{"compound": "trigonal LaScCu2O4", "space_group": "P-3m1", "system": "lattice parameters set to YScCu2O4 values", "method": "PBEsol", "remark": "without LO-TO splitting", "top zone-centre optical mode [cm-1]": 790}
{"compound": "trigonal MoMn2O6", "space_group": "P-31m", "method": "PBEsol+SOC", "remark": "doubtful", "DOS within ~0.2 eV of E_F [states/eV per atom]": 0.497, "largest local magnetic moment (spin contribution) [μ_B]": 2.243, "largest magnitude of the atomic orbital moment μ_L [μ_B]": 0.062}
{"compound": "Ta2CoRu5", "space_group": "I4/mmm", "method": "LDA", "DOS within ~0.4 eV of E_F [states/eV per atom]": 1.059}
{"compound": "tetragonal Hf2Co", "space_group": "I4/mcm", "method": "PBEsol", "lowest optical phonon frequency at Γ (imaginary shown as negative) [cm-1]": 72.29}
{"compound": "orthorhombic Al3P2As", "space_group": "Pmm2", "method": "PBEsol", "compression modulus [GPa]": 82}
{"compound": "MoTeS4", "space_group": "P2/m", "system": "+2% biaxial strain in the (100) plane", "method": "rVV10", "remark": "doubtful: it relaxed to a cell whose proportions differ from the given one's by over 8%", "average volume per atom [Å³/atom]": 23.2}
{"compound": "monoclinic Cs4PI", "space_group": "C2/m", "method": "PET-OMat-S (machine-learned potential)", "highest zone-center phonon frequency of the computed cell [cm-1]": 160.3}
{"compound": "orthorhombic ordered GaAs0.8Sb0.2", "space_group": "Imm2", "method": "r2SCAN", "average volume per atom [Å³/atom]": 23.9}
{"compound": "monoclinic Mg6TiNb2Pb3", "space_group": "C2/m", "method": "HSE06", "average volume per atom [Å³/atom]": 20.3}
{"compound": "rhombohedral Ti2Ge5C7", "space_group": "R3m", "method": "r2SCAN", "m_h* (harmonic average over directions) [m_e]": 0.513}
{"compound": "tetragonal Hf2Au2CuZnAl2", "space_group": "P-4m2", "method": "r2SCAN", "calculated energy gap [eV]": 0.00}
{"compound": "rhombohedral BaSr3O3", "space_group": "R3m", "method": "HSE06", "ΔH_f [eV per atom]": -2.16}
{"compound": "tetragonal Y3Ni2Au", "space_group": "P4/mmm", "system": "lattice parameters set to Y3Ni2Cu values", "method": "PET-OMat-S (machine-learned potential)", "remark": "without LO-TO splitting", "top zone-centre optical mode [cm-1]": 185}
{"compound": "4H-SiC", "space_group": "P6_3mc", "system": "ε_biax = +3% in the (10-10) plane, all other strains zero", "method": "HSE06", "calculated minimum vertical band gap [eV]": 4.239, "observed": "unstrained SiC (cubic, F-43m): smallest direct gap = 6.0 eV (300 K)"}
{"compound": "Ta2O5", "space_group": "Cmmm", "method": "r2SCAN", "ΔH_f [eV per atom]": -3.07, "observed": "Ta2O5 (β, orthorhombic): formation enthalpy = -2047.3 kJ/mol"}
{"compound": "TiO2-II", "space_group": "Pbcn", "method": "MACE-MPA-0 (machine-learned potential)", "average volume per atom [Å³/atom]": 10.6, "observed": "TiO2 (P42/mnm): volume = 10.41 Å³/atom (diffraction)"}
{"compound": "LT-ZrMo2O8", "system": "[001] axis strained uniaxially by -2%", "method": "PBEsol", "remark": "doubtful: the cell isn't fully relaxed", "lowest optical phonon frequency at Γ (imaginary shown as negative) [cm-1]": 24.87, "mean high-frequency relative permittivity": 3.761, "mean long-wavelength refractive index": 1.939}
{"compound": "HfNi2B2", "space_group": "I4/mmm", "method": "r2SCAN", "average volume per atom [Å³/atom]": 10.1}
{"compound": "NaLi2InP2", "space_group": "P-3m1", "method": "r2SCAN", "remark": "without LO-TO splitting", "top zone-centre optical mode [cm-1]": 462}
{"compound": "tetragonal Au4Al3", "space_group": "I4/mmm", "system": "shear strain of +5.4% between the [110] and [001] directions", "method": "r2SCAN", "DOS within ~0.2 eV of E_F [states/eV per atom]": 0.148, "ΔE vs. the undeformed cell [meV atom⁻¹]": 7.014, "shear stress [GPa]": 2.756}
{"compound": "orthorhombic Ba4P2O", "space_group": "Cmce", "system": "biaxial ε_∥ = +1%, (001) plane", "method": "PET-MAD-S 1.6 (machine-learned potential)", "ΔE vs. the undeformed cell [meV atom⁻¹]": 1.164, "half-trace of the in-plane stress tensor (compression negative) [GPa]": 0.567}
{"compound": "tetragonal ordered CdSn0.5Ge0.5N2", "space_group": "I-4", "method": "r2SCAN", "m_h* (harmonic average over directions) [m_e]": 0.186}
{"compound": "Ga3InNAs3", "space_group": "Amm2", "method": "r²SCAN+SOC", "remark": "doubtful: it includes the strain energy of another functional's geometry", "ΔH_f [eV per atom]": -0.13}
{"compound": "Ta8MnMo", "space_group": "P-1", "system": "at 7.5 GPa", "method": "PBEsol", "DOS within ~0.2 eV of E_F [states/eV per atom]": 0.885}
{"compound": "orthorhombic GaAl2P2N", "space_group": "Imm2", "method": "PET-OMat-S (machine-learned potential)", "compression modulus [GPa]": 100}
{"compound": "tetragonal ZnInAlSe4", "space_group": "I-4", "method": "PET-OMAD-S (machine-learned potential)", "single-crystal elastic constant C44 [GPa]": 30.46, "highest zone-center phonon frequency of the computed cell [cm-1]": 357.9, "polycrystalline Poisson's ratio ν (Hill average)": 0.258, "longitudinal wave speed c_L in a polycrystal [km/s]": 3.622, "polycrystalline shear wave velocity [km/s]": 2.068, "Debye temperature from elastic wave velocities [K]": 233.3}
{"compound": "orthorhombic PdAuCuIn", "space_group": "Pmmm", "method": "PBEsol", "ρ(300 K) [micro-ohm cm]": 7.9}
{"compound": "InAl4Sb5", "space_group": "Cm", "method": "r²SCAN+rVV10+SOC", "calculated energy gap [eV]": 1.14}
{"compound": "BaSnF6", "space_group": "R-3m", "method": "r2SCAN", "average volume per atom [Å³/atom]": 15.1}
{"compound": "orthorhombic Zn2CdS2Se", "space_group": "Cmc2_1", "method": "r2SCAN", "ρ_calc [g/cm³]": 4.788, "average nearest-neighbor distance [Å]": 2.391, "unit-cell edge length a [Å]": 12.04, "b-axis lattice constant [Å]": 6.883, "cell length c [Å]": 6.466, "average nearest-neighbor distance around Zn (CN = 4) [Å]": 2.369}
{"compound": "rhombohedral ordered PbS0.4Se0.6", "space_group": "R-3m", "method": "HSE06", "remark": "doubtful", "m_h* (harmonic average over directions) [m_e]": 0.139}
{"compound": "PdAg2Sn4", "space_group": "R-3m", "method": "r²SCAN+rVV10", "DOS within ~0.2 eV of E_F [states/eV per atom]": 0.415}